Simulation summary

Mo1 Nb2 Ru1 (No. 225) / PET-OMat-S (machine-learned potential) / volume 16.4 Å³ per atom
krypton (Kr) (No. 166), P = 8 GPa / SevenNet-l3i5+D3(BJ) (machine-learned potential) / volume 33.2 Å³ per atom
Hg1 Se2 Te3 Zn4 (No. 160) / HSE06 / volume 27.8 Å³ per atom
N5 Ru1 Zr5 (No. 12), +1.5% strain applied along the [100] axis / r2SCAN / volume 12.9 Å³ per atom
CoPTe (P213) / r2SCAN / volume 16.5 Å³ per atom
Pt3 Ti2 W1 (No. 156), P = 6 GPa / r2SCAN (remark: doubtful) / volume 15.3 Å³ per atom
La1 Ni1 (No. 63), biaxial ε$_{∥}$ = +2%, (001) plane / r²SCAN+rVV10 / volume 22.5 Å³ per atom
Ir3 Pt3 W2 (No. 187) / PBEsol / volume 14.7 Å³ per atom
S1 Se1 W1 (No. 6) / r²SCAN+D3(BJ) / volume 19.3 Å³ per atom
Ga5N4P (I-4m2), +1% biaxial strain in the (001) plane / GFN1-xTB (tight binding) / volume 14.9 Å³ per atom
Au1 Cu7 (No. 225) / LDA / volume 11.9 Å³ per atom
Al1 Cu3 Ni1 (No. 107) / SevenNet-0 (machine-learned potential) / volume 12.2 Å³ per atom
IrPt2AgAl4 (Pmmm) / MACE-MPA-0 (machine-learned potential) / volume 14.7 Å³ per atom
CaZnO2 (Pmmn), -2.4% biaxial strain in the (001) plane / PBEsol / volume 11.2 Å³ per atom
Mn3 Sn1 (No. 225) / PBEsol (remark: not the ground state) / volume 13.7 Å³ per atom [experimental value: Mn3 Sn1 (P63/mmc): volume 15.77 Å³/atom (diffraction)]
C1 In2 Sc2 (No. 166) / PBEsol / volume 19.6 Å³ per atom
Mg2MoO5 (Cmcm), at 15 GPa / PET-MAD-S 1.6 (machine-learned potential) / volume 10.8 Å³ per atom
TaMoCN (R-3m) / r2SCAN / volume 10.8 Å³ per atom
MgCdZn2TeSe3 (Pm) / HSE06 / volume 26.9 Å³ per atom
Ge1 Nb1 (No. 71) / r2SCAN / volume 17.6 Å³ per atom
Sr2ZnPBi (Cmc21) / PET-MAD-S 1.6+D3(BJ) (machine-learned potential) / volume 28.3 Å³ per atom
cubic Cs2UBr6 (Fm-3m, No. 225) / r2SCAN / volume 39.1 Å³ per atom
Au2 Pd1 Ta3 (No. 123) / HSE06 / volume 16.9 Å³ per atom
Bi2 In9 Sn1 (No. 123) / PBEsol / volume 26.8 Å³ per atom